bcc Nb was studied in MEAM (force field), where its V/N equals 18 Å^3/atom. Experiment gives it a volume of 18.07 Å³/atom (diffraction).
hexagonal Zr-Co-Al compound Zr6CoAl2 (space group P-62m, hexagonal) (+3% uniaxial strain along [11-20]) was studied in PET-OMat-S (machine-learned potential), where its V/N equals 20 Å^3/atom.